First-principles data

rSCAN gives GaCu2Sr in R-3m, no. 166 (remark: doubtful: it includes the strain energy of another functional's geometry) an enthalpy of formation of -0.27 eV per atom.
HSE06 predicts that RuHfPb2O6 in P4/mmm, no. 123 (pressurized to 6 GPa) (remark: doubtful: the cells may be in different spin or electronic states, so their differences needn't come from the stated change) has a maximum atom-resolved spin moment of 1.222 μ_B.
PET-OMat-S (machine-learned potential) gives Sc2GaN3 in C2/m a V/N of 11.0 Å³/atom.
PET-OMat-S+D3(BJ) (machine-learned potential) predicts that SnGeSSe3 in P3m1, no. 156 ((0001) in-plane biaxial strain of -2.4%, no out-of-plane cell relaxation) has a ΔE vs. the undeformed cell of 13.41 meV atom⁻¹ and an avg. in-plane stress (+ = tension) of -3.934 GPa.
LAK gives TiPbSr2O6 in I4/m, no. 87 (remark: doubtful) a reciprocal of the direction-averaged inverse hole effective mass of 2.483 m0.
LDA gives Sn2Ti2S5Te3 in Pm, no. 6 (remark: doubtful: it includes the strain energy of another functional's geometry) an enthalpy of formation of -0.71 eV per atom.
PBEsol+U predicts that anatase TiO2 in I4_1/amd, no. 141 has a calculated minimum direct energy gap of 2.694 eV. In experiments on TiO2 (I41/amd), the smallest direct gap is 3.5 eV (anatase).
LAK gives NbO2 in Fm-3m (at 6 GPa) a density of states within about 0.2 eV of the Fermi energy of 1.209 states/eV per atom and a Fermi velocity averaged over the Fermi surface of 1.759 10⁵ m/s.
r2SCAN gives SnCuAg2 in P3m1, no. 156 (pressurized to 10 GPa) a V/N of 16.5 Å³/atom.
PET-OMAD-S (machine-learned potential) predicts that PdTe2 in Pa-3, no. 205 has a V/N of 23.8 Å³/atom. As measured, PdTe2 (P-3m1) has a volume of 23.90 Å³/atom (113 K, diffraction).
PBE gives Fe3LaB in Imma, no. 74 a maximum atom-resolved spin moment of 1.970 μ_B.
LDA gives a two-dimensional (2D) nanosheet of Sc2SnTe4 a conduction band minimum below the vacuum level of 4.80 eV.
rVV10 predicts that ScGe2SbTe5 in P3m1 (+4.5% shear strain between [1-100] and [0001]) has a reciprocal of the direction-averaged inverse hole effective mass of 0.188 m0, a ΔE vs. the undeformed cell of 4.567 meV atom⁻¹ and a tangential stress of 0.734 GPa.
PBE gives HfMo2N3 in P-6m2 a V/N of 10.8 Å³/atom.
PBEsol predicts that h-ScN (uniaxial [0001] strain of -1%) (remark: doubtful) has a total (electronic + ionic) dielectric constant of 27.1. In experiments on ScN (Fm-3m), the static permittivity is 29.5 (film, spectroscopic ellipsometry).
GFN1-xTB (tight binding) predicts that ReMo3S8 in Pm, no. 6 (under biaxial strain of +0.8% in the (001) plane) (remark: doubtful: it relaxed to a cell whose proportions differ from the given one's by over 8%) has a V/N of 17.8 Å³/atom.
PW91 gives monoclinic CoGe in C2/m, no. 12 (remark: doubtful: it includes the strain energy of another functional's geometry) an enthalpy of formation of -0.19 eV per atom.
PET-OMAD-S (machine-learned potential) predicts that W2TeReO12 in Pmmm, no. 47 has a lowest optical-branch frequency at the BZ center (negative for an imaginary mode) of -210.8 cm⁻¹.
PBEsol predicts that Co6TaTi in P4/mmm, no. 123 has a density of states within about 0.2 eV of the Fermi energy of 1.130 states/eV per atom.
PBEsol gives GaEu3 in Fm-3m, no. 225 an enthalpy of formation of -0.23 eV per atom.
PBE+D3(BJ) predicts that Ti2ZrHfO8 in Pmm2, no. 25 (remark: doubtful) has a reciprocal of the direction-averaged inverse hole effective mass of 1.161 m0.
PBEsol predicts that a two-dimensional (2D) nanosheet of Sn3Se5S (ε_biax = +3% in plane) (remark: doubtful) has a valence band maximum below the vacuum level of 6.30 eV.
PBEsol gives Nb6CP5 in P2/m, no. 10 (pressurized to 6 GPa) a density of states within about 0.4 eV of the Fermi energy of 0.557 states/eV per atom.
MACE-MPA-0 (machine-learned potential) predicts that FeCdTe2 in P-4m2, no. 115 (under biaxial strain of +1% in the (001) plane) has a ΔE vs. the undeformed cell of 0.863 meV atom⁻¹ and an avg. in-plane stress (+ = tension) of 0.432 GPa.